Calculated properties

r²SCAN+rVV10 predicts that LiTh2I3 (space group I4/mmm) (remark: the magnetic order is undecided) has a maximum on-site magnetic moment of 0.11 Bohr magnetons, a saturation magnetization of 0.03 T, an unsigned degree of spin polarisation at EF of 0.00 % and an energy change from FM to the most stable non-FM ordering of 1 meV per magnetic atom.

r²SCAN+U gives FeGa3O6 (space group P2_1/m) a maximum on-site magnetic moment of 3.73 Bohr magnetons and an energy change from FM to the most stable non-FM ordering of -149 meV per magnetic atom.

r²SCAN gives K3Pd8Hg (space group Cm) (remark: the magnetic order is undecided) a maximum on-site magnetic moment of 0.12 Bohr magnetons, a saturation magnetization of 0.02 T, an unsigned degree of spin polarisation at EF of 15 % and an energy change from FM to the most stable non-FM ordering of 1 meV per magnetic atom.

r²SCAN+U gives BiFe2O5 (space group Pbam) a maximum on-site magnetic moment of 3.89 Bohr magnetons, a saturation magnetization of 0.00 T and an energy change from FM to the most stable non-FM ordering of -100.3 meV per magnetic atom.

r²SCAN predicts that Mn8Ga2Al7Sn (space group P4/nmm) has a maximum on-site magnetic moment of 3.34 Bohr magnetons, a saturation magnetization of 0.00 T, an unsigned degree of spin polarisation at EF of 0.00 % and an energy change from FM to the most stable non-FM ordering of -43 meV per magnetic atom.

r²SCAN gives Ni3In2Ge (space group P6/mmm) (remark: the magnetic order is undecided) a maximum on-site magnetic moment of 0.18 Bohr magnetons, a saturation magnetization of 0.06 T, an unsigned degree of spin polarisation at EF of 15 % and an energy change from FM to the most stable non-FM ordering of 0.0 meV per magnetic atom.

r²SCAN gives defect chalcopyrite CoGa2S4 a maximum on-site magnetic moment of 2.34 Bohr magnetons, a saturation magnetization of 0.00 T and an energy change from FM to the most stable non-FM ordering of -9 meV per magnetic atom.

r²SCAN gives Sc35GeN31 (space group P4mm) (remark: the magnetic order is undecided) a maximum on-site magnetic moment of 0.14 Bohr magnetons, a saturation magnetization of 0.02 T, an unsigned degree of spin polarisation at EF of 25 % and an energy change from FM to the most stable non-FM ordering of 2 meV per magnetic atom.

r²SCAN gives Th3MnSi5 (space group Fdd2) a maximum on-site magnetic moment of 2.87 Bohr magnetons, a saturation magnetization of 0.00 T, an unsigned degree of spin polarisation at EF of 0.00 % and an energy change from FM to the most stable non-FM ordering of -7 meV per magnetic atom.

r²SCAN gives Sc3SbTe (space group P4/nmm) (remark: the magnetic order is undecided) a maximum on-site magnetic moment of 0.33 Bohr magnetons, a saturation magnetization of 0.00 T, an unsigned degree of spin polarisation at EF of 0.00 % and an energy change from FM to the most stable non-FM ordering of 0.0 meV per magnetic atom.

r²SCAN+U gives Ni15MnO16 (space group P-1) a maximum on-site magnetic moment of 4.15 Bohr magnetons, a saturation magnetization of 0.00 T and an energy change from FM to the most stable non-FM ordering of -105 meV per magnetic atom.

r²SCAN predicts that Fe4Ir3Al (space group P2_1/m) has a maximum on-site magnetic moment of 3.31 Bohr magnetons, a saturation magnetization of 1.56 T, an unsigned degree of spin polarisation at EF of 2 % and an energy change from FM to the most stable non-FM ordering of 38 meV per magnetic atom.

r²SCAN gives NaGdCd10O8S4 (space group P1) (remark: the magnetic order is undecided) a maximum on-site magnetic moment of 6.79 Bohr magnetons, a saturation magnetization of 0.18 T and an energy change from FM to the most stable non-FM ordering of 0.0 meV per magnetic atom.

r²SCAN predicts that KNb2N3 (space group R-3m) (remark: the magnetic order is undecided) has a maximum on-site magnetic moment of 0.06 Bohr magnetons, a saturation magnetization of 0.04 T, an unsigned degree of spin polarisation at EF of 19 % and an energy change from FM to the most stable non-FM ordering of 1 meV per magnetic atom.

r²SCAN gives CoPt4 (space group I4/mmm) a maximum on-site magnetic moment of 2.27 Bohr magnetons, a saturation magnetization of 0.54 T, an unsigned degree of spin polarisation at EF of 38 % and an energy change from FM to the most stable non-FM ordering of 7 meV per magnetic atom.

r²SCAN predicts that MnGaAl2 (space group I4/mmm) has a maximum on-site magnetic moment of 3.19 Bohr magnetons, a saturation magnetization of 0.00 T, an unsigned degree of spin polarisation at EF of 0.00 % and an energy change from FM to the most stable non-FM ordering of -95 meV per magnetic atom.

r²SCAN gives MnFe3SiTe2Cl2 (space group P3m1) (remark: the magnetic order is undecided) a maximum on-site magnetic moment of 4.52 Bohr magnetons, a saturation magnetization of 0.11 T, an unsigned degree of spin polarisation at EF of 55 % and an energy change from FM to the most stable non-FM ordering of -0.1 meV per magnetic atom.

r²SCAN predicts that BaCo2P4 (space group I4/mmm) (remark: the magnetic order is undecided) has a maximum on-site magnetic moment of 0.64 Bohr magnetons, a saturation magnetization of 0.00 T, an unsigned degree of spin polarisation at EF of 0.00 % and an energy change from FM to the most stable non-FM ordering of -3.4 meV per magnetic atom.

r²SCAN gives Ir3B (space group P63/mmc) a maximum on-site magnetic moment of 0.29 Bohr magnetons, a saturation magnetization of 0.00 T, an unsigned degree of spin polarisation at EF of 0.00 % and an energy change from FM to the most stable non-FM ordering of -7 meV per magnetic atom.

r²SCAN predicts that Sc7HfAg4Ga4 (space group P-43m) has a maximum on-site magnetic moment of 0.43 Bohr magnetons, a saturation magnetization of 0.06 T and an unsigned degree of spin polarisation at EF of 13 %.

r²SCAN gives NaAg3Ru2(SO4)6 (space group C2/m) a maximum on-site magnetic moment of 1.07 Bohr magnetons, a saturation magnetization of 0.00 T and an energy change from FM to the most stable non-FM ordering of -15.4 meV per magnetic atom.

r²SCAN+U+rVV10 gives MgCo2Al6O12 (space group I41/amd) a maximum on-site magnetic moment of 2.48 Bohr magnetons, a saturation magnetization of 0.00 T and an energy change from FM to the most stable non-FM ordering of -7 meV per magnetic atom.

r²SCAN predicts that Li47MoO24 (space group Pm) (remark: the magnetic order is undecided) has a maximum on-site magnetic moment of 1.57 Bohr magnetons, a saturation magnetization of 0.06 T and an energy change from FM to the most stable non-FM ordering of -0.7 meV per magnetic atom.

r²SCAN gives ZnV2O4 (space group Fd-3m) (remark: the magnetic order is undecided) a maximum on-site magnetic moment of 1.44 Bohr magnetons and a saturation magnetization of 0.00 T. Measurements on it find an ordered moment of 0.65 μB (for V, in the slightly tetragonal phase below 51 K, at 1.8 K, by neutron diffraction, on a powder).

PBEsol predicts that Nb2VO3 (space group P4/mmm) (remark: the magnetic order is undecided) has a maximum on-site magnetic moment of 0.23 Bohr magnetons, a saturation magnetization of 0.05 T, an unsigned degree of spin polarisation at EF of 12 % and an energy change from FM to the most stable non-FM ordering of 1 meV per magnetic atom.

r²SCAN+rVV10 predicts that Rb4Sc19In10 (space group P-3m1) (remark: the magnetic order is undecided) has a maximum on-site magnetic moment of 0.44 Bohr magnetons, a saturation magnetization of 0.09 T, an unsigned degree of spin polarisation at EF of 77 % and an energy change from FM to the most stable non-FM ordering of 0.0 meV per magnetic atom.

r²SCAN predicts that Ti3ReAl2 (space group P-3m1) (remark: the magnetic order is undecided) has a maximum on-site magnetic moment of 0.21 Bohr magnetons, a saturation magnetization of 0.00 T, an unsigned degree of spin polarisation at EF of 0.00 % and an energy change from FM to the most stable non-FM ordering of -2 meV per magnetic atom.

r²SCAN+U predicts that V2O3 (space group C2/c) has a maximum on-site magnetic moment of 1.46 Bohr magnetons, a saturation magnetization of 0.00 T and an energy change from FM to the most stable non-FM ordering of -28 meV per magnetic atom. Experimentally, it has an ordered moment of 1.2 μB (monoclinic, for V, low-temperature insulating phase).

HSE06 predicts that NiHfW3O12 (space group Pna2_1) has a maximum on-site magnetic moment of 1.75 Bohr magnetons, a saturation magnetization of 0.00 T and an energy change from FM to the most stable non-FM ordering of -3 meV per magnetic atom.

r²SCAN predicts that MgCoFeO4 (space group Imma) has a maximum on-site magnetic moment of 3.61 Bohr magnetons, a saturation magnetization of 0.00 T and an energy change from FM to the most stable non-FM ordering of -36 meV per magnetic atom.

r²SCAN predicts that RuCu (space group Fd-3m) has a maximum on-site magnetic moment of 0.78 Bohr magnetons, a saturation magnetization of 0.38 T, an unsigned degree of spin polarisation at EF of 19 % and an energy change from FM to the most stable non-FM ordering of 24 meV per magnetic atom.

r²SCAN gives LiFe5As4 (space group C2/m) a maximum on-site magnetic moment of 2.81 Bohr magnetons, a saturation magnetization of 0.00 T, an unsigned degree of spin polarisation at EF of 0.00 % and an energy change from FM to the most stable non-FM ordering of -7.4 meV per magnetic atom.